{"formula": "orthorhombic Sr2CrO4Cl", "sg": "Pbcm, No. 57", "xc": "r²SCAN+U", "volume [Å³ per atom]": 17}
{"formula": "orthorhombic KCrBr3", "sg": "Pnma, No. 62", "xc": "r2SCAN", "volume [Å³ per atom]": 29}
{"formula": "tetragonal Li8SnSi", "sg": "P4/m, No. 83", "xc": "r2SCAN", "volume [Å³ per atom]": 17}
{"formula": "As2S", "sg": "P-1", "xc": "r²SCAN+rVV10", "volume [Å³ per atom]": 25}
{"formula": "monoclinic Li3Ni2O5", "sg": "C2/m, No. 12", "xc": "r2SCAN", "volume [Å³ per atom]": 8}
{"formula": "hexagonal AlB2", "sg": "P6/mmm, No. 191", "xc": "r2SCAN", "volume [Å³ per atom]": 8}
{"formula": "trigonal SrGeTeO6", "sg": "P312, No. 149", "xc": "r²SCAN+rVV10", "volume [Å³ per atom]": 13, "measured": "volume 13.34 Å³/atom (diffraction)"}
{"formula": "tetragonal CuZn2GaSe4", "sg": "I-4, No. 82", "xc": "r2SCAN", "volume [Å³ per atom]": 22}
{"formula": "orthorhombic Cr2S2IBr", "sg": "Pmm2, No. 25", "xc": "r²SCAN+rVV10", "volume [Å³ per atom]": 24}
{"formula": "monoclinic LaThPS3", "sg": "Pc, No. 7", "xc": "r2SCAN", "volume [Å³ per atom]": 23}
{"formula": "NaV2O4", "sg": "C2/m", "xc": "r2SCAN", "volume [Å³ per atom]": 12, "measured": "NaV2O4 (C2/c): volume 11.58 Å³/atom (293 K, diffraction)"}
{"formula": "tetragonal CsRb2Br3", "sg": "I4/mmm, No. 139", "xc": "r²SCAN+rVV10", "volume [Å³ per atom]": 43}
{"formula": "hexagonal Tl3BO3", "sg": "P-62m, No. 189", "xc": "rev-vdW-DF2", "volume [Å³ per atom]": 26, "measured": "Tl3BO3 (P63/m): volume 20.09 Å³/atom (diffraction)"}
{"formula": "GaTeBr", "sg": "P21/c", "xc": "PBE", "volume [Å³ per atom]": 37}
{"formula": "rhombohedral SrPd2Cd", "sg": "R-3m, No. 166", "xc": "r2SCAN", "volume [Å³ per atom]": 21}
{"formula": "FeNi4P", "sg": "Cmcm", "xc": "r2SCAN", "volume [Å³ per atom]": 11}
{"formula": "rhombohedral PbMnCl6", "sg": "R-3m, No. 166", "xc": "r²SCAN+rVV10", "volume [Å³ per atom]": 25}
{"formula": "cubic Rb2AgGaF6", "sg": "Fm-3m, No. 225", "xc": "r2SCAN", "volume [Å³ per atom]": 16}
{"formula": "rhombohedral YZrN", "sg": "R-3m, No. 166", "case": "spin-paired calculation", "xc": "rev-vdW-DF2", "volume [Å³ per atom]": 18}
{"formula": "half-Heusler VCoSb", "xc": "r2SCAN", "volume [Å³ per atom]": 16}
{"formula": "orthorhombic Mn4Rh", "sg": "Cmmm, No. 65", "xc": "r2SCAN", "volume [Å³ per atom]": 14}
{"formula": "triclinic CaFeF6", "sg": "P-1, No. 2", "xc": "r²SCAN+U", "volume [Å³ per atom]": 14}
{"formula": "rock-salt CsH", "xc": "r2SCAN", "volume [Å³ per atom]": 32, "measured": "volume 32.40 Å³/atom (diffraction)"}
{"formula": "cubic MgRh2Pb", "sg": "Fm-3m, No. 225", "xc": "r2SCAN", "volume [Å³ per atom]": 16}